compound  space group  system  functional  remark  result  experiment
orthorhombic BeCd2O3  #44  -  HSE06  -  calculated minimum direct band gap 1.911 eV  -
rhombohedral Lu3InS6  #146  fixed Y3InS6 cell  r2SCAN+D3(BJ)  -  calculated minimum direct band gap 2.417 eV  -
cubic Ba2SrSeO6  #225  -  MS2  -  calculated minimum direct band gap 3.155 eV  -
Hg3Zn5S5Se3  P3m1  -1.2% biaxial strain in the (0001) plane  SCAN0  -  calculated minimum direct band gap 1.383 eV  -
Ga5P2As2Sb  R3m  -  r²SCAN  doubtful: the gap is so narrow that the bands may be crossed or inverted  calculated minimum direct band gap 0.142 eV  -
rhombohedral Mg5S4Te  #160  -  r2SCAN+D3(BJ)-ATM  -  calculated minimum direct band gap 1.889 eV  -
monoclinic GeInF5  #15  -  HSE06  -  calculated minimum direct band gap 4.748 eV  -
tetragonal Be2SSe  #115  under 2 GPa  PBEsol+D3(BJ)  -  calculated minimum direct band gap 3.954 eV  -
Al7P2As2Sb3  I-4m2  -  GW (G₀W₀@HSE06)  -  calculated minimum direct band gap 1.710 eV  -
rutile-type ZrO2  -  under biaxial strain of +3% in the (001) plane, other dimensions fixed  TASK  -  calculated minimum direct band gap 4.667 eV  unstrained ZrO2 (monoclinic, P21/c): smallest direct gap = 5.3 eV (electron energy loss spectroscopy)
trigonal In3AlSb4  #156  -  SCAN+rVV10  doubtful: the gap is so narrow that the bands may be crossed or inverted  calculated minimum direct band gap 0.143 eV  -
Hf2GeN4  I-42d  +2.4% uniaxial strain along [001]  HSE06  -  calculated minimum direct band gap 2.809 eV; strain energy per atom 5.613 meV/atom; uniaxial stress (tension positive) 5.719 GPa  -